DFT results

PBEsol run on Ti₂NbN₃ (space group I4/mmm), +1.5% equibiaxial strain in (001) finished: calculated band gap = 0.00 eV
PET-OMat-S (machine-learned potential) run on K₂PtBr₄ (space group P4/mmm), +0.8% equibiaxial strain in (001) finished: energy relative to the unstrained cell = 0.341 meV/atom, mean in-plane stress, positive in tension = 0.184 GPa
PBE run on MnCdCu₄Si₂Se₈ (space group Pm) finished: largest spin moment on one atom = 4.055 μB, hole mass (harmonic mean over directions) = 0.275 m_e
LAK run on cubic GaN finished: shear modulus (Hill average) = 88.87 GPa, Young's modulus (Hill average) = 227.2 GPa, elastic constant C11 = 229.2 GPa, elastic constant C12 = 141.6 GPa, elastic constant C44 = 142.2 GPa [experiment: C11 285 GPa (4.7 K, picosecond acoustics); GaN (F-43m): Young's modulus 293 GPa (film, Berkovich nanoindentation), C12 149 GPa (film, 515 nm, 295 K, surface Brillouin scattering), C44 157.7 GPa (film, 515 nm, 295 K, surface Brillouin scattering); GaN (P63mc): shear modulus 118 GPa]
MS2 run on Mo₂ReS₃Se₃, free-standing 2D crystal finished: calculated band gap = 0.00 eV
LAK run on delta-WN finished: density of states within about 0.2 eV of the Fermi level = 0.504 states/eV per atom, mean Fermi velocity = 7.174 10⁵ m/s
LDA (VWN) run on 1T-SnSSe, +0.75% equibiaxial strain in (0001) finished: calculated band gap = 0.53 eV [experiment: SnSSe (alloy, P-3m1): band gap 1.59 eV (nanostructure, diffuse reflectance)]
PET-OMAD-S (machine-learned potential) run on PtTe (space group P63/mmc) (remark: doubtful: it includes the strain energy of another functional's geometry) finished: energy relative to the R-3m structure = 123.3 meV/atom
MACE-MPA-0+D3(BJ) (machine-learned potential) run on YLuAl2O6 (space group P-3m1), -1.6% biaxial strain in the (0001) plane finished: volume = 11.3 Å³ per atom
PBE+D3(BJ) run on SiGe3O8 (space group Immm), -1.5% biaxial strain in the (001) plane finished: volume = 9.0 Å³ per atom
r²SCAN run on Ti₃NbSi₂Ge₂ (space group Pmmm) finished: volume = 15.6 Å³ per atom
LAK run on RuZr₂N₃ (space group P-3m1) finished: density of states within about 0.2 eV of the Fermi level = 0.329 states/eV per atom
PBEsol run on CuAl₂ (space group I4/mmm) finished: bulk modulus = 104 GPa [experiment: CuAl2 (I4/mcm): bulk modulus 113.4 GPa (4.2 K, ultrasonic pulse-echo)]
PET-OMat-S (machine-learned potential) run on NaGa₄ (space group I4/mmm), uniaxially strained by +1% along [001], zero transverse strain finished: lowest optical phonon at the zone centre (negative if imaginary) = 57.67 cm⁻¹
PET-MAD-S 1.6 (machine-learned potential) run on Pb₃Zr₃In₂N₂ (space group P-4m2) finished: lowest optical phonon at the zone centre (negative if imaginary) = -39.91 cm⁻¹
RPBE run on hcp Mg, P = 1 GPa finished: resistivity times mean free path, ρλ (along c) = 9.226 10⁻¹⁶ Ω m²
EAM (force field) run on CoAgCu3 (space group I4mm), -0.8% biaxial strain in the (001) plane finished: energy relative to the unstrained cell = 0.446 meV/atom, mean in-plane stress, positive in tension = -0.707 GPa
PBE run on ScTaP₂ (space group P-3m1), +3% equibiaxial strain in (0001) finished: density of states within about 0.2 eV of the Fermi level = 0.334 states/eV per atom
PBE+D3(BJ) run on LiAsO₂ (space group P4mm) finished: mean electron mass = 0.42 electron masses
PET-MAD-S 1.6 (machine-learned potential) run on MgHg₅S₃Se₃ (space group P3m1) finished: energy of formation = -0.46 eV per atom
PBE run on ordered Mg₀.₅Cd₀.₅Ag (space group Fm-3m) finished: volume = 18.9 Å³ per atom [experiment: volume 18.29 Å³/atom (diffraction)]
PET-OMat-S (machine-learned potential) run on ZrSi₂C₃ (space group I-4m2) finished: shear modulus (Hill average) = 60.14 GPa, Young's modulus (Hill average) = 161.9 GPa, elastic constant C11 = 355.9 GPa, elastic constant C12 = 43.13 GPa, elastic constant C13 = 121.5 GPa, elastic constant C33 = 297.3 GPa
MACE-MPA-0 (machine-learned potential) run on KLaNb2O6 (space group P4/mmm) (remark: without LO-TO splitting) finished: top optical phonon = 559 cm⁻¹
PBE run on ordered Ta₁.₅Nb₁.₅Pb (space group R32), -1.2% equibiaxial strain in (0001) finished: lattice constant a = 7.596 Å, lattice constant c = 9.322 Å, density = 13.22 g/cm³, mean distance to the nearest neighbour = 2.763 Å, shortest distance from Pb to its first shell of neighbours = 2.988 Å, longest distance from Pb to its first shell of neighbours = 3.015 Å
r2SCAN+rVV10 run on Pb₂SnTiO₆ (space group Amm2), -1% equibiaxial strain in (001) finished: calculated smallest direct gap = 2.651 eV
PBEsol run on ordered In₀.₅Al₀.₅GaAsBi (space group Pm) finished: volume = 28.4 Å³ per atom
PET-OMAD-S+D3(BJ) (machine-learned potential) run on ordered In₀.₇₅Ga₀.₂₅Te₀.₅Se₀.₅ (space group P3m1) finished: elastic constant C44 = 12.95 GPa
RPBE+D3 run on BaCl₂ (space group P-62m) finished: calculated band gap = 4.72 eV
PBE run on CaZnO₂ (space group P-6m2) finished: energy of formation = -2.02 eV per atom
PBE run on ordered Mg₀.₆Zn₀.₄O (space group R-3m) finished: hole mass (harmonic mean over directions) = 1.191 m_e
LDA run on Al3NPAs (space group P3m1), +2.4% uniaxial strain along [0001] finished: energy relative to the unstrained cell = 4.971 meV/atom, uniaxial stress, positive in tension = 3.895 GPa
GW (G0W0@LDA) run on 3C-SiC (space group F-43m), +3% shear strain between [001] and [110] finished: calculated smallest direct gap = 5.470 eV [experiment: unstrained SiC (cubic, F-43m): smallest direct gap 6.0 eV (300 K)]